1. Cu2La [I41/amd]: r2SCAN mean atomic volume 21 Å^3/atom [measured: Cu2La (P6/mmm): volume 20.81 Å³/atom (diffraction)]
2. ScCsS2 [R3m]: HSE06 mean atomic volume 26 Å^3/atom
3. AlZn2CaSi [Imm2]: PET-OMat-S (machine-learned potential) mean atomic volume 19 Å^3/atom
4. Be2CdSe3 [Cc]: HSE06 mean atomic volume 20 Å^3/atom